Computed values

formula	space group	case	functional	result	expt.
Ba$_4$SiAs$_4$	P$\bar{4}$3n	-	DFT-HSE06	theoretical E$_g$ (direct) 1.61 eV; theoretical band gap in the presence of spin-orbit coupling 1.52 eV	-
CaCdSi$_2$As$_4$	I$\bar{4}$	-	DFT-HSE06	theoretical E$_g$ (direct) 0.85 eV; theoretical band gap in the presence of spin-orbit coupling 0.83 eV	-
KLi$_3$Al$_4$Se$_6$	C2/m	-	DFT-HSE06	theoretical E$_g$ (direct) 2.77 eV; theoretical band gap in the presence of spin-orbit coupling 2.25 eV	-
Mg$_2$NbN$_3$	C2/c	-	DFT-HSE06	theoretical E$_g$ (direct) 3.02 eV	-
Sr$_2$Bi$_2$O$_5$	Pnma	-	DFT-r2SCAN	theoretical E$_g$ (direct) 2.72 eV	-
SiSe	Pnma	-	r²SCAN+rVV10	theoretical E$_g$ (direct) 0.43 eV	-
cubic AgIn$_5$S$_8$	-	-	DFT-HSE06	theoretical E$_g$ (direct) 1.01 eV; theoretical band gap in the presence of spin-orbit coupling 0.94 eV	AgIn5S8 (Fd-3m): band gap 1.8 eV (Pt-loaded photocatalyst)
MgZnTe$_2$	P$\bar{4}$m2	-	DFT-HSE06	theoretical E$_g$ (direct) 2.55 eV; theoretical band gap in the presence of spin-orbit coupling 2.25 eV	-
Na$_2$SO$_3$	P$\bar{3}$	NSP calculation	DFT-r2SCAN	theoretical E$_g$ (direct) 5.67 eV	-
Cs$_2$GeTe$_3$O$_{12}$	R$\bar{3}$m	-	DFT-HSE06	theoretical E$_g$ (direct) 2.76 eV; theoretical band gap in the presence of spin-orbit coupling 2.46 eV; density 5.99 g cm⁻³; decomposition energy (negative if stable) -55 meV atom⁻¹	-
MnBO$_3$	C2/c	-	DFT-HSE06	theoretical E$_g$ (direct) 2.69 eV	-
LiBaP	P6$_3$/mmc	-	DFT-HSE06	theoretical E$_g$ (direct) 1.68 eV; density 3.82 g cm⁻³; decomposition energy (negative if stable) -41 meV atom⁻¹	-
rock-salt MgS	Fm-3m	-	DFT-HSE06	theoretical E$_g$ (direct) 4.89 eV	-
MgHg2Te3	Cc	-	DFT-HSE06	theoretical E$_g$ (direct) 1.05 eV; theoretical band gap in the presence of spin-orbit coupling 0.77 eV	-
FeCrTeO$_6$	P4$_2$nm	-	r²SCAN+U	theoretical E$_g$ (direct) 1.67 eV	-
PdSO$_4$	C2/c	-	DFT-HSE06	theoretical E$_g$ (direct) 3.15 eV; theoretical band gap in the presence of spin-orbit coupling 3.15 eV	-
GaAl3N4	Pm	-	DFT-HSE06	theoretical E$_g$ (direct) 4.95 eV; density 4.04 g cm⁻³; decomposition energy (negative if stable) 4 meV atom⁻¹	Al0.75Ga0.25N (alloy, wurtzite, P63mc): band gap 5.25 eV (film, 300 K, deep-UV photoluminescence)
Al$_2$SnO$_4$	Ama2	-	DFT-HSE06	theoretical E$_g$ (direct) 4.75 eV; theoretical band gap in the presence of spin-orbit coupling 4.65 eV; density 3.97 g cm⁻³; decomposition energy (negative if stable) 71 meV atom⁻¹	-
La$_2$MgTiO$_6$	P2$_1$/c	-	DFT-HSE06	theoretical E$_g$ (direct) 4.94 eV	-
ringwoodite (Mg$_2$SiO$_4$)	-	-	DFT-HSE06	theoretical E$_g$ (direct) 7.00 eV; density 3.57 g cm⁻³; decomposition energy (negative if stable) 67 meV atom⁻¹	density 3.559 g/cm³ (γ, ringwoodite, spinel, 298 K); Mg2SiO4 (Pnma): optical gap 8.4 eV (optical absorption and reflectivity)
Lu$_3$AlO$_6$	R$\bar{3}$	-	DFT-HSE06	theoretical E$_g$ (direct) 6.26 eV; density 8.65 g cm⁻³; decomposition energy (negative if stable) 34 meV atom⁻¹	-
rhombohedral K2Sn2O3	R-3m	-	DFT-r2SCAN	theoretical E$_g$ (direct) 1.36 eV	-
Sc$_2$GeTe$_4$	R$\bar{3}$m	-	DFT-HSE06	theoretical E$_g$ (direct) 1.55 eV; theoretical band gap in the presence of spin-orbit coupling 1.15 eV	-
Ta$_2$Sb$_4$O$_{11}$	P$\bar{1}$	-	DFT-HSE06	theoretical E$_g$ (direct) 3.86 eV	-
α-PbO2-type GeO$_2$	Pbcn	-	DFT-PBEsol	theoretical E$_g$ (direct) 1.90 eV; theoretical band gap in the presence of spin-orbit coupling 1.90 eV	GeO2 (rutile, P42/mnm): band gap 4.68 eV, optical gap 5.35 eV (direct-allowed transition)
chernovite (YAsO$_4$)	-	-	DFT-HSE06	theoretical E$_g$ (direct) 6.11 eV	-
Ge2As2Te5	P-3m1	-	DFT-HSE06	theoretical E$_g$ (direct) 0.53 eV; theoretical band gap in the presence of spin-orbit coupling 0.23 eV	-
Ge$_2$SiO$_6$	P4$_2$/mnm	-	DFT-HSE06	theoretical E$_g$ (direct) 4.82 eV; theoretical band gap in the presence of spin-orbit coupling 4.82 eV; density 5.68 g cm⁻³; decomposition energy (negative if stable) 74 meV atom⁻¹	-
BaMgTe$_2$	Pnma	-	DFT-HSE06	theoretical E$_g$ (direct) 1.95 eV	-
CuZn$_2$GaTe$_4$	I$\bar{4}$2m	-	r²SCAN+rVV10	theoretical E$_g$ (direct) 1.16 eV	-
K$_2$Cu(C$_2$H$_3$O$_2$N$_3$)$_2$·4H$_2$O	P2$_1$/c	-	DFT-HSE06	theoretical E$_g$ (direct) 4.97 eV	-
BiSe$_2$	C2/m	-	DFT-HSE06	theoretical E$_g$ (direct) 1.22 eV; theoretical band gap in the presence of spin-orbit coupling 0.65 eV	-